Simulation summary

formula  symmetry  case  theory  remark  result  measured
MgZnO2  Pmn21  under +0.8% of biaxial strain in the (001) plane ({0001} on the underlying hexagonal axes)  DFT (PBE)  -  lattice constant a 3.328 Å; lattice constant b 5.719 Å; lattice constant c 5.191 Å  -
chalcopyrite-type LiN₂P(110) surface  -  thickness t = 9.7 Å  DFT (PBE)  -  mean distance to the nearest neighbour 1.719 Å; distance between the film's outermost nuclei 8.782 Å; shortest distance between two atoms 1.528 Å  -
Cu  Fm-3m  (111) surface, 8.3 Å film  DFT (PBEsol)  -  surface energy 1.60 J/m2  Cu (Fm-3m): mean surface energy 1.75 J/m² (in ultra high vacuum or helium)
SrCaH4  Pmn21  (100) surface, 7.5 Å film  optB88-vdW  -  ionization potential 4.39 eV  -
C₃Hf₂NTi₂(112̄0) surface  R3̄m, No. 166  thickness t = 6.3 Å  DFT (LDA)  -  work function 3.36 eV  -
As₂HgO₆(112̄0) surface  P3̄1m, No. 162  thickness t = 7.4 Å  DFT (PBE)  -  electron affinity 5.05 eV  -
Cl₅K₄Na  R3̄m, No. 166  -  PBE0@PBE  -  calculated widest gap near the Fermi level 7.003 eV; calculated gap between filled and empty levels 7.003 eV  -
CdTe(110) surface  -  thickness t = 4.7 Å  DFT (LDA)  -  electron affinity 3.83 eV  CdTe (F-43m): electron affinity 4.28 eV
Ge₇Si  P4̄3m, No. 215  -  Tersoff (force field)  -  transverse speed of sound in a polycrystal 3.397 km/s; elastic Debye temperature 397.0 K  -
Ge₂SeSn₂Te₃  Cm, No. 8  -  PET-OMat-S (machine-learned potential)  without LO-TO splitting  highest zone-center phonon 160 cm-1  -
CuPt-ordered AsIn₂P(112̄0) surface  -  thickness t = 6.3 Å  hybrid DFT (HSE06)  -  calculated band gap 1.02 eV  -
GeN₄Si₂(010) surface  P2₁/m, No. 11  thickness t = 5.9 Å  HSE06@PBE  -  calculated band gap 2.98 eV  -
HfN₅Zr₄  C2/m, No. 12  C incorporated on the N sublattice (site 1 of 3), site fraction 1/15  DFT (PBE)  doubtful: it includes the strain energy of another functional's geometry  substitution energy 1.48 eV  -
FeB-type SiZr(001) surface  -  thickness t = 5.3 Å  DFT (PBEsol)  -  work function 4.04 eV  -
BiFeMnO₆Sb  R3, No. 146  -  DFT (PBEsol)  doubtful: the cell and its end members may not have kept one structure  energy of mixing from Bi2MnFeO6 and Sb2MnFeO6 in the R3 structure -1.904 meV/atom  -
GeSiSn₂(112̄0) surface  P3m1, No. 156  hydrogen-terminated film, 8.6 Å thick  DFT (LDA)  doubtful: it includes the strain energy of another functional's geometry  surface energy relative to the bulk and H2 molecules 0.032 J/m²  -
CoPd  -  (001)-cut slab, film thickness ~9 Å, {311}-oriented with respect to the parent cubic axes  DFT (LDA)  -  density of states within about 0.2 eV of the Fermi level 1.351 states/eV per atom; spin polarisation near the Fermi level -77.83 %; largest spin moment on one atom 1.902 μB  -
O₂Zr  -  (100)-cut slab, thickness ~8 Å, Se replacing the outermost O atoms  DFT (PBE)  -  ionization potential 6.50 eV  -
villiaumite (FNa)  -  Zn incorporated on the Na sublattice, site fraction 1/16  DFT (PBEsol)  doubtful  substitution energy 3.87 eV  -
zinc-blende GaN  F-43m  Si substituting for Ga, 1 in 16  revPBE+D3(BJ)  doubtful: it includes the strain energy of another functional's geometry  substitution energy 0.00 eV  -
Cu₂NiPt  C2/m, No. 12  -  PET-OMat-S (machine-learned potential)  -  formation energy -0.10 eV/atom  -
CsF₆GeRb(110) surface  F4̄3m, No. 216  thickness t = 6.4 Å  DFT (LDA)  -  ionization potential 8.29 eV  -
PbFCl-type BrFSr(100) surface  -  thickness t = 6.3 Å  DFT (PBEsol)  -  surface energy 0.53 J/m2  -
Al₃GaN₄  Pm3̄m, No. 221  O incorporated on the N sublattice (next to 6 Al), site fraction 1/16  DFT (PBEsol)  doubtful  net spin moment of the cell 0.329 μB; largest spin moment on one atom 0.023 μB  -